Calculated properties

crystal	space group	theory	remark	result	measured
BaLaMn$_{2}$O$_{6}$	Fm$\bar{3}$m	r2SCAN+U	-	maximum on-site magnetic moment 3.14 μ_B; J$_{s}$ 0.68 T; abs(P(E$_{F}$)) 100 %; FM stabilisation energy against the most favourable competing order 40 meV per magnetic atom	BaLaMn2O6 (A-site ordered perovskite, tetragonal, P4/mmm): saturation moment per atom = 0.6 μB (in 5 T field, magnetization)
BBeMn	Pnma	r2SCAN	-	maximum on-site magnetic moment 2.08 μ_B; J$_{s}$ 0.00 T; abs(P(E$_{F}$)) 0.0 %; FM stabilisation energy against the most favourable competing order -22.9 meV per magnetic atom	-
Cs3MnF5	P4/mmm	r2SCAN+U	-	maximum on-site magnetic moment 4.25 μ_B; J$_{s}$ 0.00 T; FM stabilisation energy against the most favourable competing order -18 meV per magnetic atom	-
U2Pd2In	P4/mbm	r2SCAN	-	maximum on-site magnetic moment 2.38 μ_B; J$_{s}$ 0.00 T; abs(P(E$_{F}$)) 0.0 %; FM stabilisation energy against the most favourable competing order -34 meV per magnetic atom	ordered moment = 1.6 μB (for U, 10 K, neutron diffraction)
TlMn2OF5	I222	r2SCAN+U	-	maximum on-site magnetic moment 3.15 μ_B; J$_{s}$ 0.00 T; FM stabilisation energy against the most favourable competing order -22 meV per magnetic atom	-
CrN$_{2}$	Fd$\bar{3}$m	r2SCAN	the magnetic order is undecided	maximum on-site magnetic moment 0.16 μ_B; J$_{s}$ 0.00 T; abs(P(E$_{F}$)) 55 %; FM stabilisation energy against the most favourable competing order 3.5 meV per magnetic atom	-
AlV2S4	I41/amd	r2SCAN	-	maximum on-site magnetic moment 1.96 μ_B; J$_{s}$ 0.00 T; FM stabilisation energy against the most favourable competing order -77.2 meV per magnetic atom	-
GeRhV	Pnma	r2SCAN	-	maximum on-site magnetic moment 1.93 μ_B; J$_{s}$ 0.00 T; abs(P(E$_{F}$)) 0.0 %; FM stabilisation energy against the most favourable competing order -103 meV per magnetic atom	-
CoF$_{4}$Rb$_{2}$	I4/mmm	r2SCAN+rVV10	-	maximum on-site magnetic moment 2.58 μ_B; J$_{s}$ 0.00 T	-
Fe$_{2}$Mn$_{2}$RhZn	P4/nmm	r2SCAN	-	maximum on-site magnetic moment 3.80 μ_B; J$_{s}$ 0.00 T; abs(P(E$_{F}$)) 0.0 %; FM stabilisation energy against the most favourable competing order -139 meV per magnetic atom	-
O$_{4}$ScW	Cmmm	r2SCAN+U	-	maximum on-site magnetic moment 0.45 μ_B; J$_{s}$ 0.00 T; FM stabilisation energy against the most favourable competing order -1.8 meV per magnetic atom	-
Eu$_{3}$O$_{4}$Sr	Pm$\bar{3}$m	r2SCAN	-	maximum on-site magnetic moment 6.67 μ_B; J$_{s}$ 1.87 T; abs(P(E$_{F}$)) 86 %; FM stabilisation energy against the most favourable competing order 26 meV per magnetic atom	-
Fe$_{5}$NbO$_{12}$Ti	R3	r2SCAN+rVV10	-	maximum on-site magnetic moment 3.81 μ_B; J$_{s}$ 0.29 T; FM stabilisation energy against the most favourable competing order -267.9 meV per magnetic atom	-
HMnO$_{2}$	Pnma	r2SCAN	-	maximum on-site magnetic moment 3.21 μ_B; J$_{s}$ 0.00 T; FM stabilisation energy against the most favourable competing order -63 meV per magnetic atom	-
F$_{4}$FeMg	Cmmm	r2SCAN+U	the magnetic order is undecided	maximum on-site magnetic moment 3.48 μ_B; J$_{s}$ 0.00 T; FM stabilisation energy against the most favourable competing order 0.0 meV per magnetic atom	-
CrO2	C2/m	r2SCAN+U	-	maximum on-site magnetic moment 1.95 μ_B; J$_{s}$ 0.79 T; abs(P(E$_{F}$)) 100 %; FM stabilisation energy against the most favourable competing order 22 meV per magnetic atom	CrO2 (rutile, P42/mnm): saturation magnetisation = 0.647 T (293 K)
CuF$_{6}$Fe	R$\bar{3}$	r2SCAN	-	maximum on-site magnetic moment 3.82 μ_B; J$_{s}$ 0.36 T	-
Mn$_{2}$O$_{4}$Ti	P4$_{3}$22	r2SCAN+U	-	maximum on-site magnetic moment 4.19 μ_B; J$_{s}$ 0.00 T; FM stabilisation energy against the most favourable competing order -42 meV per magnetic atom	ordered moment = 4.9 μB (α, for Mn, Mn I site, neutron diffraction); Mn2O4Ti (spinel, Fd-3m): saturation moment per atom = 0.071 μB (4.2 K, saturation)
CuLi$_{2}$MnP$_{2}$	I$\bar{4}$2d	r2SCAN	-	maximum on-site magnetic moment 3.83 μ_B; J$_{s}$ 0.52 T; abs(P(E$_{F}$)) 100 %; FM stabilisation energy against the most favourable competing order 81.4 meV per magnetic atom	-
MnO$_{6}$SiSr$_{2}$	P2$_{1}$/m	r2SCAN+U	-	maximum on-site magnetic moment 2.56 μ_B; J$_{s}$ 0.00 T; FM stabilisation energy against the most favourable competing order -2 meV per magnetic atom	-
BFeTh	I4$_{1}$md	r2SCAN	-	maximum on-site magnetic moment 2.14 μ_B; J$_{s}$ 0.00 T; abs(P(E$_{F}$)) 0.0 %; FM stabilisation energy against the most favourable competing order -147.9 meV per magnetic atom	-
Cl$_{4}$FeK	Ama2	PBE	-	maximum on-site magnetic moment 3.63 μ_B; J$_{s}$ 0.00 T; FM stabilisation energy against the most favourable competing order -0.5 meV per magnetic atom	-
AuBi$_{2}$Gd$_{3}$La$_{3}$	P$\bar{6}$2m	r2SCAN	-	maximum on-site magnetic moment 7.41 μ_B; J$_{s}$ 1.08 T; abs(P(E$_{F}$)) 42 %; FM stabilisation energy against the most favourable competing order 34 meV per magnetic atom	-
AsFeNiO$_{5}$	C2/c	HSE06	-	maximum on-site magnetic moment 4.02 μ_B; J$_{s}$ 0.00 T; FM stabilisation energy against the most favourable competing order -53 meV per magnetic atom	-